Compound; Space group; System; Method; Cell volume per atom [Å³ per atom]; experiment
AlBi₃In₄Sb₂; C2, No. 5; -; SevenNet-0 (machine-learned potential); 37.4; -
HgP2; Pna21; +1.5% uniaxial strain along [001]; r²SCAN; 23.2; -
Sr3AuN; Pm-3m; -; HSE06; 27.8; -
Li₂S₅Sr₂Th; C2/m, No. 12; -; r2SCAN+SOC; 23.3; -
Ni₂PdSn; P4/mmm, No. 123; -; GGA-PBEsol; 13.6; -
MgSe₂Zn; R3m, No. 160; biaxially strained by -1.5% in the (0001) plane; GGA-PBEsol; 23.8; -
BrCl₅Li₂Sn₂; P1, No. 1; -; r²SCAN; 26.3; -
hafnium monosilicide (HfSi); Fm3̄m, No. 225; -; r²SCAN; 19.1; HfSi (Pnma): volume 16.97 Å³/atom (diffraction)
Al₃GaN₄; P4̄3m, No. 215; biaxially strained by -0.75% in the (001) plane; LAK; 10.7; -
Cr3Si; Pm-3n; -; GGA-PBEsol; 11.1; volume 11.81 Å³/atom (diffraction)
As₂Lu₃S; P3̄m1, No. 164; -; r²SCAN; 21.7; -
Ca₂SSe₂Sn; Imm2, No. 44; biaxially strained by +0.75% in the (001) plane; MACE-MPA-0 (machine-learned potential); 26.6; -
Mg₂O₃S₃ScW; P1, No. 1; -; r2SCAN+D3(BJ)-ATM; 15.6; -
MgZnTe2; R3m; +1.5% biaxial strain in the (0001) plane; r²SCAN; 31.7; -
α-NaFeO2-type HfN₂Sr; -; biaxially strained by -1% in the (0001) plane; LDA; 13.5; -
lanthanum monochloride (LaCl); C2/m, No. 12; -; rVV10; 33.1; -
Al₂CuPt₃Y₂; P3m1, No. 156; -; LDA; 17.6; -
CaLuSe₂; R3̄m, No. 166; -; GGA-PBEsol; 22.9; -
C₃N₆Y₂; C2/m, No. 12; -; r²SCAN; 12.7; -
Ba₂O₅Tl₂; Ima2, No. 46; -; HSE06; 18.1; Ba2O5Tl2 (Pnma): volume 18.17 Å³/atom (diffraction)
As₂CNV₄; P3̄m1, No. 164; -; r2SCAN+SOC; 11.7; -
CdCl₆Sr₂; P3̄1m, No. 162; under 1.5 GPa; rVV10; 27.5; -
AsAu₂Cs₂PRb₂; Pm, No. 6; -; r²SCAN; 34.3; -
LiPbRhTi; F4̄3m, No. 216; under 10 GPa; r²SCAN; 15.0; -